A neutral Be interstitial (Beᵢ) in trigonal Be₃CdS₃Se in P3m1 (calculated in a cell of 32 atoms) was studied in r2SCAN, where its maximum host-atom displacement equals 0.289 Å. A neutral Ta vacancy in ZrTaC2 in P4/mmm (32-atom cell) was studied in LDA, where its electronic DOS in a window of about ±0.4 eV centered on the Fermi energy equals 0.245 states/eV per atom. Within PBE+D3(BJ), a 2D form of 2H-SnS₂ (3-layer) is found to have an electron effective mass of 0.39 m₀. The (100) surface of HfZrO4 in P21 (15.1 Å film) was studied in HSE06@PBE, where its electron affinity (EA) equals 3.02 eV. Within revPBE, the (001) facet of bunsenite (NiO) (8.4 Å thick film) (remark: not the ground state; doubtful) is found to have a net spin moment of 0.91 Bohr magnetons per atom. Within PBEsol, the (010) facet of orthorhombic RbCsSiBrI₅ in Imm2 (15.9 Å thick film) is found to have a surface energy of 0.09 J m⁻². Ge-site N (N(Ge)) in rhombohedral ordered Ge₀.₁₂₅Si₀.₈₇₅ in R3m (1 out of 4) was studied in SCAN (remark: doubtful: it includes the strain energy of another functional's geometry), where its ΔE_sub equals 1.45 eV. Within Stillinger-Weber (force field), orthorhombic ordered Cd₀.₁₂₅Hg₀.₆₂₅Zn₀.₂₅S₀.₅Se₀.₅ in Amm2 is found to have a B0 of 64 GPa. Within PBEsol, a neutral vacant H site (Va(H)) in trigonal Ca₂NH in P3̄m1 (calculated in a cell of 36 atoms) is found to have a computed widest band gap in the vicinity of the Fermi level of 0.386 eV and a computed ε(lowest unoccupied) − ε(highest occupied) of 0.205 eV. triclinic ordered HfSi₀.₅Ge₀.₅O₄ in P1̄ was studied in PBEsol, where its computed VBM–CBM gap equals 2.60 eV. Within r2SCAN, cubic PbAg in Pm3̄m is found to have an electronic DOS in a window of about ±0.2 eV centered on the Fermi energy of 0.348 states/eV per atom and a mean Fermi speed of 11.39 10⁵ m/s. Within PBEsol, a slab cut parallel to the (110) plane of GaMn (t_film ≈ 9 Å, surface ∥ parent {100}_cubic, outermost Ga → Sn) is found to have an electronic DOS in a window of about ±0.2 eV centered on the Fermi energy of 0.545 states/eV per atom, a spin polarization ratio near the Fermi energy of -21.62 % and a largest on-site spin moment of 2.514 μ_B. GaAl3SbAs3 in Amm2 was studied in r2SCAN+D3(BJ) (remark: doubtful: it includes the strain energy of another functional's geometry), where its E_f equals -0.44 eV per atom. Measurements on ZrO2 (P21/c) find a formation enthalpy of -1101 kJ/mol (at 298.15 K). Within PBEsol, rutile-type ZrO₂ in P4₂/mnm is found to have an E_f of -3.48 eV per atom. Within PBEsol, Ge-site Bi (Bi(Ge)) in tetragonal ordered Ge₀.₁Si₀.₉ in I4̄ (1 out of 4) is found to have a unit cell dimension a of 8.678 Å, a cell length c of 5.481 Å, a doped-site bond distance d_avg, averaged over the 4 nearest neighbours of 2.652 Å and a ΔV/V (per-atom volumes) of 1.298 %. A 2D form of ordered MgSbSe₂.₅S₀.₅ was studied in PBE+D3 (remark: doubtful), where its electron affinity (EA) equals 4.95 eV.